{"compound": "CdMg₃O₆Zn₂", "space_group": "P31m", "system": "Cu incorporated on the Zn sublattice (CuZn), 1 in 6", "method": "PET-OMat-S (machine-learned potential)", "substitutional energy [eV]": 2.6}
{"compound": "MgW (100)", "space_group": "Cmmm", "system": "8.4 Å film", "method": "PBE", "surface energy per unit area [J/m²]": 1.8}
{"compound": "Al₂In₄PSb₅", "space_group": "P3m1", "system": "Te incorporated on the Sb sublattice (TeSb) (site 1 of 5), 1 in 15", "method": "PBEsol", "lattice constant a [Å]": 4.451, "c [Å]": 21.95, "average bond length at the dopant site (4 nearest neighbors) [Å]": 2.854, "relative change in volume per atom [%]": 0.766}
{"compound": "ordered Cd₀.₅Zn₀.₅S₀.₅Se₀.₅ (112̄0)", "space_group": "R3m", "system": "4.0 Å film", "method": "r²SCAN", "CBM depth below vacuum [eV]": 3.5}
{"compound": "As₂LuNi₄", "space_group": "P4₂/mnm", "method": "PBEsol", "E_f [eV/atom]": -0.7}
{"compound": "hexagonal diamond Si (0001)", "system": "9.5 Å film, hydrogen-capped", "method": "WC", "ionisation energy [eV]": 4.6}
{"compound": "O₅TiW (100)", "space_group": "Pmn2₁", "system": "5.7 Å film", "method": "LDA", "ionisation energy [eV]": 7.3}
{"compound": "t-Se", "system": "substitutional Te (TeSe), 1 in 27", "method": "PET-OMat-S+D3(BJ) (machine-learned potential)", "substitutional energy [eV]": 0.0}
{"compound": "C15 LaMg₂", "system": "Ag incorporated on the Mg sublattice (AgMg), 1 in 16", "method": "r²SCAN", "lattice constant a [Å]": 8.732, "average bond length at the dopant site (6 nearest neighbors) [Å]": 3.007, "relative change in volume per atom [%]": -1.717}
{"compound": "ordered Hf₀.₈Ti₀.₂S₂", "space_group": "C2/m", "method": "PET-OMAD-S+D3(BJ) (machine-learned potential)", "E_f [eV/atom]": -1.7}
{"compound": "As₂Mg₃", "space_group": "Pn3̄m", "method": "HSE06@PBE", "computed Eg [eV]": 1.4, "lab value": "As2Mg3 (cubic, Ia-3): band gap 2.6 eV"}
{"compound": "HfSnSe4", "space_group": "P-3m1", "system": "neutral H interstitial, 24-atom cell, from the pure elements", "method": "PBE+D3(BJ)", "formation energy [eV]": 0.6}
{"compound": "TaP", "space_group": "I41md", "system": "(110) surface, 5.9 Å film", "method": "PBEsol", "surface energy per unit area [J/m²]": 2.6}
{"compound": "GeSi2", "space_group": "P3m1", "system": "neutral Si vacancy (site 1 of 8), 48-atom cell", "method": "RPBE", "computed E_gap (HOMO-LUMO) [eV]": 0.000}
{"compound": "AlInN₆Sc₄", "space_group": "C2/m", "system": "Ti incorporated on the Sc sublattice (TiSc) (site 1 of 2), 1 in 8", "method": "PBE", "lattice constant a [Å]": 16.26, "b-axis lattice constant [Å]": 3.159, "c [Å]": 5.481, "average bond length at the dopant site (6 nearest neighbors) [Å]": 2.157, "relative change in volume per atom [%]": -1.758}
{"compound": "ordered HfSi₀.₅Ge₀.₅O₄", "space_group": "P1̄", "method": "MACE-MPA-0+D3(BJ) (machine-learned potential)", "K0 [GPa]": 215}
{"compound": "Ge₂Sc₂Se₅", "space_group": "P3̄m1", "method": "PET-OMat-S (machine-learned potential)", "remark": "doubtful: it includes the strain energy of another functional's geometry", "E_f [eV/atom]": -1.0}
{"compound": "Ni₂O₄Si", "space_group": "Fd3̄m", "method": "r²SCAN", "remark": "doubtful: it includes the strain energy of another functional's geometry", "E_f [eV/atom]": -2.0, "lab value": "formation enthalpy -328 kcal/mol (spinel, 298 K)"}
{"compound": "GeO₃Ti", "space_group": "R3̄", "system": "isolated sheet, 1 layer", "method": "PBEsol", "CBM depth below vacuum [eV]": 3.9}
{"compound": "CGe₂Si₃", "space_group": "Cm", "system": "As incorporated on the Ge sublattice (AsGe) (site 4 of 4), 12.5% As", "method": "r²SCAN+SOC", "density of states within about 0.4 eV of the Fermi energy [states/eV per atom]": 0.116}
{"compound": "CuI", "space_group": "P3m1", "method": "r²SCAN+D3(BJ)", "hole effective mass (harmonic mean over directions) [m₀]": 0.723, "lab value": "CuI (γ, F-43m): hole mass 1.4 m_e"}
{"compound": "ordered Na₂Mo₀.₅W₀.₅O₄", "space_group": "F4̄3m", "method": "r²SCAN", "remark": "doubtful: it includes the strain energy of another functional's geometry", "energy of mixing ΔE_mix (reference states: Na₂MoO₄ and Na₂WO₄, both in space group Fd3̄m) [meV atom⁻¹]": 0.011}
{"compound": "MgGa3", "space_group": "P63/mmc", "system": "Cd substituting for Mg, 1 in 6", "method": "SCAN", "density of states within about 0.4 eV of the Fermi energy [states/eV per atom]": 0.387}
{"compound": "Hf2TiMoC4", "space_group": "C2/m", "system": "(010) surface, 6.3 Å film", "method": "PBE", "computed Eg [eV]": 0.0}
{"compound": "beta-ZrSi", "space_group": "Cmcm", "system": "(010) surface, 10.0 Å film", "method": "PBE", "vacuum work function [eV]": 3.2}
{"compound": "Ge4H", "system": "sheet", "method": "HSEsol", "computed Eg [eV]": 0.5}
{"compound": "WMoTe4", "space_group": "Pm", "system": "neutral W-on-Te antisite (site 6 of 8), 24-atom cell, from the pure elements", "method": "rVV10", "formation energy [eV]": 3.8}
{"compound": "Mg₃Sb₂", "space_group": "C2/m", "system": "under -2% of biaxial strain in the (10-10) plane", "method": "PBEsol", "computed E_gap (HOMO-LUMO) [eV]": 0.000}
{"compound": "InGaMgO4", "space_group": "R3m", "system": "Cd substituting for In, 1 in 4", "method": "r²SCAN", "lattice constant a [Å]": 3.345, "c [Å]": 25.34, "average bond length at the dopant site (6 nearest neighbors) [Å]": 2.266, "relative change in volume per atom [%]": 0.727}
{"compound": "CN₂Ti₃", "space_group": "P3̄m1", "system": "Zr incorporated on the Ti sublattice (ZrTi) (next to 6 N), 1 in 12", "method": "r²SCAN", "density of states within about 0.4 eV of the Fermi energy [states/eV per atom]": 0.357}
{"compound": "δ′-Ti2N", "space_group": "I41/amd", "system": "(100) surface, 10.3 Å film", "method": "PBEsol", "vacuum work function [eV]": 3.3}
{"compound": "S₃Sb₂", "space_group": "Pnma", "method": "PET-OMAD-S+D3(BJ) (machine-learned potential)", "mean atomic volume [Å3/atom]": 22, "lab value": "volume 24.25 Å³/atom (173 K, diffraction)"}